{"compound": "NiSbO4", "space_group": "I4_1md, #109", "method": "r2SCAN", "volume per atom [Å³/atom]": 10.5}
{"compound": "Li2SrGeS4", "space_group": "I-42m", "method": "HSE06", "net magnetization [μ_B/atom]": 0.00}
{"compound": "Mg5Te4Se", "space_group": "P3m1", "system": "As on Se's site", "method": "the study of a defect (r2SCAN+rVV10, against HSE06's band edges, with one trapped carrier's self-interaction removed)", "E_form (mid-gap Fermi level, growth conditions favoring the defect) [eV]": 0.52}
{"compound": "Cs2Pd3Se4", "space_group": "Fmmm", "method": "r2SCAN+rVV10", "volume per atom [Å³/atom]": 28.2}
{"compound": "In3Bi3Se8", "space_group": "R-3m, #166", "method": "r2SCAN+rVV10", "theoretical density [g/cm3]": 6.35, "decomposition energy (negative if stable) [meV atom⁻¹]": 89, "E_coh per atom [eV atom⁻¹]": 3.12, "D(E_F) [per eV per atom]": 0.21}
{"compound": "VTi2O4", "space_group": "Fdd2, #43", "system": "(210) face", "method": "r2SCAN+U", "surface energy σ [J/m2]": 1.48}
{"compound": "InPd6Mg", "space_group": "I4mm, #107", "method": "r2SCAN", "modulus of rigidity [GPa]": 46, "E-modulus [GPa]": 124}
{"compound": "ScZn2", "space_group": "P6/mmm", "method": "r2SCAN", "net magnetization [μ_B/atom]": 0.00}
{"compound": "Mn5Cu3Li4O16", "space_group": "Cm, #8", "method": "r2SCAN", "remark": "the magnetic order is undecided", "net magnetization [μ_B/atom]": 0.07}
{"compound": "AlPt2", "space_group": "Pmma, #51", "method": "r2SCAN", "modulus of rigidity [GPa]": 95, "E-modulus [GPa]": 249}
{"compound": "Ge23O44(CO4)", "space_group": "C2", "method": "r2SCANh", "theoretical density [g/cm3]": 4.28, "decomposition energy (negative if stable) [meV atom⁻¹]": 80}
{"compound": "Ag4Mg6Ba", "space_group": "P-6m2, #187", "system": "(11-20) face", "method": "r2SCAN", "surface energy σ [J/m2]": 0.74}
{"compound": "BiSb3Te6", "space_group": "Cm, #8", "method": "HSE06", "theoretical band-gap energy [eV]": 0.52, "experimental value": "BiSb3Te6 (alloy, R-3m): band gap = 0.17 eV (FTIR absorption edge)"}
{"compound": "Ga2SeS", "space_group": "P-3m1", "system": "start: r²SCAN", "method": "G₀W₀@r2SCAN", "smallest direct energy gap from single-shot GW with r²SCAN orbitals and eigenvalues [eV]": 2.57, "energy difference between the lowest direct and fundamental quasiparticle gaps (G₀W₀, r²SCAN starting point) [eV]": 0.18}
{"compound": "Sn23Rh36Os", "space_group": "R3, #146", "system": "spin polarization neglected", "method": "r2SCAN", "theoretical band-gap energy [eV]": 0.00}
{"compound": "V6SiC3", "space_group": "P2_1/m, #11", "method": "r2SCAN", "bulk modulus B_0 [GPa]": 244}
{"compound": "V7RuBa24O40", "space_group": "I-4m2, #119", "method": "r2SCAN+U", "remark": "the magnetic order is undecided", "net magnetization [μ_B/atom]": 0.10}
{"compound": "SnBi2Se4", "space_group": "R-3m, #166", "system": "(0001) face", "method": "HSE06, as a correction to r2SCAN+rVV10", "ionisation energy (IE) of the most stable crystal face calculated with HSE06 [eV]": 5.70, "HSE06 electron affinity [eV]": 4.96}
{"compound": "InTa3", "space_group": "Fm-3m, #225", "method": "r2SCAN", "theoretical band-gap energy [eV]": 0.00}
{"compound": "Bi2SeS2", "space_group": "Pnma, #62", "method": "rev-vdW-DF2", "theoretical density [g/cm3]": 6.73}
{"compound": "Ca5Ga6O14", "space_group": "Cmc21", "method": "r2SCAN", "self-trapped hole (STH) level above E_v [eV]": 2.52, "stabilisation energy of the self-trapped hole relative to the delocalised hole [eV]": 1.09}
{"compound": "AuPd4B", "space_group": "C2/c, #15", "system": "(100) face", "method": "the study of adsorption in the RPA (on RPBE's orbitals and structures)", "energy of on-top CO relative to the most favourable alternative site in the random-phase approximation [eV]": 0.01}
{"compound": "chalcopyrite GaCuTe2", "space_group": "I-42d, #122", "method": "HSE06", "theoretical direct gap E_g^dir [eV]": 1.33, "theoretical density [g/cm3]": 5.84, "experimental value": "band gap = 1.23 eV (chalcopyrite), density = 5.99 g/cm³ (chalcopyrite)"}
{"compound": "Zn3Na2F8", "space_group": "C2/m, #12", "method": "r2SCAN", "bulk modulus B_0 [GPa]": 56}
{"compound": "ordered Mg0.25Zn0.75S", "space_group": "P-43m, #215", "method": "HSE06", "volume per atom [Å³/atom]": 20.6}
{"compound": "GaHf3C", "space_group": "Cmcm, #63", "system": "(011) face", "method": "r2SCAN", "E_vac − E_F [eV]": 3.73}
{"compound": "In3Ir2Sc3", "space_group": "P-62m, #189", "method": "r2SCAN", "equilibrium crystal shape (ECS) elongation": 1, "flatness of the Wulff construction": 1.05, "percentage area of the main crystallographic form in the equilibrium habit [%]": 54, "area-averaged γ of the equilibrium crystal shape (ECS) [J/m2]": 1.28, "formation energy of a 5-nanometer particle [eV atom⁻¹]": -0.555, "ECS sphericity": 0.95}
{"compound": "ZnAl4S7", "space_group": "Pmn21", "method": "G0W0 with the Bethe-Salpeter equation (from r2SCAN)", "lowest direct exciton energy (G0W0+BSE) [eV]": 4.65, "theoretical exciton binding energy included in the optical gap [eV]": 0.46}
{"compound": "FeSb2O6", "space_group": "P4_2/mnm, #136", "method": "r2SCAN", "remark": "the magnetic order is undecided", "max. atomic moment [μ_B]": 3.54, "net magnetization [T]": 0.47, "abs(P(E_F)) [%]": 85, "energy by which FM order is favored over the best competing order [meV per magnetic atom]": 3}
{"compound": "cristobalite-type BAsO4", "method": "DD-RSH-CAM with spin-orbit coupling", "theoretical excess of the smallest direct bandgap over the fundamental bandgap at the DD-RSH-CAM level [eV]": 0.38}
{"compound": "Cu2HfP2", "space_group": "P-3m1, #164", "system": "(10-13) face", "method": "r2SCAN", "E_vac − E_F [eV]": 4.40}
{"compound": "Pb2TeCl2", "space_group": "Pnma", "method": "r2SCAN+rVV10", "modulus of rigidity [GPa]": 11, "E-modulus [GPa]": 27}